{"formula": "ReTi", "sg": "Cmmm", "xc": "GGA-PBE", "remark": "without LO-TO splitting", "highest optical phonon frequency at Γ [cm⁻¹]": 265}
{"formula": "titanium orthosilicate (TiSiO4)", "sg": "Cmmm", "xc": "GGA-PBEsol", "cell parameter a [Å]": 6.225, "b-axis length [Å]": 6.283, "unit-cell edge length c [Å]": 2.780, "D_calc [g cm⁻³]": 4.274, "average nearest-neighbor distance [Å]": 1.822}
{"formula": "zinc-blende boron monophosphide", "sg": "F-43m", "case": "-1.5% strain along [111], no Poisson relaxation", "xc": "GGA-PBEsol", "static relative permittivity": 9.5, "observed": "unstrained BP (zincblende, F-43m): static permittivity 11 (300 K)"}
{"formula": "Ni3Ir5Ge4", "sg": "Pmm2", "xc": "revPBE", "computed band gap [eV]": 0.00}
{"formula": "PtNiF6", "sg": "R-3", "case": "under biaxial strain of +1.5% in the (0001) plane, other dimensions fixed", "xc": "PET-OMat-S (machine-learned potential)", "energy relative to the unstrained structure [meV per atom]": 1.186, "half-trace of the in-plane stress tensor (compression negative) [GPa]": 0.965}
{"formula": "hafnium titanate (HfTiO4)", "sg": "I-4m2", "case": "(001)-plane biaxial strain: +0.8%", "xc": "HSEsol", "computed min. direct gap [eV]": 3.991}
{"formula": "VTaN2", "sg": "P-6", "xc": "SevenNet-0 (machine-learned potential)", "formation energy [eV atom⁻¹]": -0.86}
{"formula": "SnPbSeTe", "sg": "R3m", "xc": "GGA-PBE", "remark": "doubtful: the gap is so narrow that the bands may be inverted", "hole effective mass m_h* harmonically averaged over directions [m₀]": 0.084}
{"formula": "CsPbCl2Br", "sg": "P4/mmm", "case": "-2% uniaxial strain along [100]", "xc": "SevenNet-l3i5 (machine-learned potential)", "energy relative to the unstrained structure [meV per atom]": 2.261, "σ (uniaxial, tension positive) [GPa]": -0.942}
{"formula": "ZrHf3N4", "sg": "Imm2", "xc": "PET-OMat-S (machine-learned potential)", "V/N [Å³/atom]": 11.8}
{"formula": "CdS", "sg": "P-6m2", "xc": "LDA", "V/N [Å³/atom]": 19.8, "observed": "CdS (F-43m): volume 24.81 Å³/atom (diffraction)"}
{"formula": "SrLi2GeS4", "sg": "I-42m", "case": "(001)-plane biaxial strain: +1.6%", "xc": "PBE+D3", "V/N [Å³/atom]": 21.4, "observed": "unstrained SrLi2GeS4 (I-42m): volume 20.73 Å³/atom (293 K, diffraction)"}
{"formula": "Au2KRb", "sg": "Fm-3m", "case": "at a pressure of 4 GPa", "xc": "optB88-vdW", "remark": "without LO-TO splitting", "highest optical phonon frequency at Γ [cm⁻¹]": 158}
{"formula": "SnSi3Ge4", "sg": "P-4m2", "xc": "GGA-PBE", "cell parameter a [Å]": 4.061, "unit-cell edge length c [Å]": 11.51, "D_calc [g cm⁻³]": 4.317, "average nearest-neighbor distance [Å]": 2.467, "shortest Ge nearest-neighbour distance [Å]": 2.440, "longest Ge bond length in the first coordination shell [Å]": 2.619}
{"formula": "SnSi5C6", "sg": "P3m1", "case": "-3% strain along [1-100], no Poisson relaxation", "xc": "GFN1-xTB (tight binding)", "m_e* [m₀]": 0.71}
{"formula": "MoW3S8", "sg": "Pmm2", "xc": "rev-vdW-DF2", "computed band gap [eV]": 0.88, "observed": "Mo0.25W0.75S2 (alloy, P63/mmc): optical gap 1.9 eV (1 layer, reflectance contrast at room temperature)"}
{"formula": "SnZrPb2O6", "sg": "P4mm", "xc": "GGA-PBEsol", "cell parameter a [Å]": 5.795, "unit-cell edge length c [Å]": 4.187, "D_calc [g cm⁻³]": 8.505, "average nearest-neighbor distance [Å]": 2.138, "shortest Zr nearest-neighbour distance [Å]": 1.984, "longest Zr bond length in the first coordination shell [Å]": 2.203}
{"formula": "Pb2HfTiO6", "sg": "P4mm", "xc": "GGA-PBE", "D_calc [g cm⁻³]": 8.854, "average nearest-neighbor distance [Å]": 2.078, "cell parameter a [Å]": 4.029, "average of the 5 shortest interatomic distances from the Hf site [Å]": 2.039}
{"formula": "FeLi2C2O6", "sg": "P2_1/c", "xc": "PBE+U", "net spin moment [Bohr magnetons per atom]": 0.00}
{"formula": "ZnHgCd2S4", "sg": "P3m1", "case": "ordered P3m1 structure with 30% unlike-atom pairs", "xc": "GGA-PBEsol", "D_calc [g cm⁻³]": 5.467, "average nearest-neighbor distance [Å]": 2.449, "cell parameter a [Å]": 4.041, "unit-cell edge length c [Å]": 26.59}
{"formula": "hexagonal dicobalt germanide", "sg": "P6_3/mmc", "case": "at a pressure of 5 GPa", "xc": "GGA-PBEsol", "electronic density of states near the Fermi level (within about 0.2 eV) [states/eV per atom]": 1.028}
{"formula": "silicon(IV) oxide (SiO2)", "sg": "Ima2", "case": "under biaxial strain of +1.5% in the (001) plane, other dimensions fixed", "xc": "r²SCAN", "m_e* [m₀]": 0.59, "observed": "SiO2 (amorphous): electron mass 0.5 m_e (film, tunnelling effective mass, thermally grown thin oxide, Fowler-Nordheim tunnelling)"}
{"formula": "β-ZnNi", "sg": "Pm-3m", "xc": "SevenNet-0 (machine-learned potential)", "formation energy [eV atom⁻¹]": -0.24}
{"formula": "Ga2SeS", "sg": "P-6m2", "case": "ε_[1-100] = -0.8%, uniaxial", "xc": "PBE+D3(BJ)", "hole effective mass m_h* harmonically averaged over directions [m₀]": 0.294, "energy relative to the unstrained structure [meV per atom]": 0.493, "σ (uniaxial, tension positive) [GPa]": -0.745}
{"formula": "Sn2PbBaO6", "sg": "P4/mmm", "xc": "GGA-PBEsol", "VRH shear modulus G [GPa]": 89.86, "VRH Young's modulus [GPa]": 226.2, "second-order elastic constant C11 [GPa]": 282.2, "second-order elastic constant C12 [GPa]": 94.74, "second-order elastic constant C13 [GPa]": 90.80}
{"formula": "zinc-blende aluminum monophosphide", "sg": "F-43m", "xc": "r²SCAN", "VRH shear modulus G [GPa]": 52.15, "VRH Young's modulus [GPa]": 131.4, "second-order elastic constant C11 [GPa]": 138.2, "second-order elastic constant C12 [GPa]": 67.43, "second-order elastic constant C44 [GPa]": 67.62}
{"formula": "PbSi3Ge4", "sg": "P3m1", "xc": "PET-MAD-S 1.6 (machine-learned potential)", "remark": "without LO-TO splitting", "highest optical phonon frequency at Γ [cm⁻¹]": 464}
{"formula": "AgNi2Sn", "sg": "Fm-3m", "xc": "GGA-PBE", "V/N [Å³/atom]": 14.8}
{"formula": "lanthanum aluminium oxide (LaAlO3)", "sg": "I4/mcm", "xc": "PBE0@PBE", "computed min. direct gap [eV]": 6.053, "observed": "LaAlO3 (perovskite, R-3c): band gap 5.6 eV"}
{"formula": "Pb2GeSiO8", "sg": "Pmmm", "xc": "revPBE", "remark": "doubtful: it includes the strain energy of another functional's geometry", "formation energy [eV atom⁻¹]": -1.12}
{"formula": "spinel ZnCr2S4", "sg": "Fd-3m", "case": "-0.5% uniaxial strain along [001]", "xc": "PBE0", "largest atomic spin magnetic moment [μ_B]": 2.834}
{"formula": "NbOS", "sg": "Cmmm", "xc": "WC", "electronic density of states near the Fermi level (within about 0.2 eV) [states/eV per atom]": 0.535}